DFT results

PET-OMat-S (machine-learned potential) gives orthorhombic FeNi3B2 (Fmm2) (remark: not the ground state) an average volume per atom of 8.8 A^3/atom.
SevenNet-l3i5 (machine-learned potential) predicts that hexagonal diamond Sn has an average volume per atom of 36.6 A^3/atom. Experimentally, Sn (I41/amd) has a volume of 27.05 Å³/atom (diffraction).
DFT-PBEsol gives rhombohedral SrYTiB2O7 (R3) an average volume per atom of 16.7 A^3/atom.
PET-OMat-S (machine-learned potential) gives tetragonal RuNiGe2 (P4/mmm) an average volume per atom of 13.5 A^3/atom.
DFT-r2SCAN gives hexagonal LaZn3Si2 (P6/mmm) an average volume per atom of 18.1 A^3/atom.
PET-MAD-S 1.6 (machine-learned potential) predicts that rhombohedral Ba3TiMoO8 (R3m) has an average volume per atom of 16.9 A^3/atom.
DFT-PBEsol predicts that Y2Sc5N7 (C2/m) has an average volume per atom of 12.0 A^3/atom.
DFT-PBE predicts that tetragonal Hf2GeSiO8 (I-4) has an average volume per atom of 10.3 A^3/atom.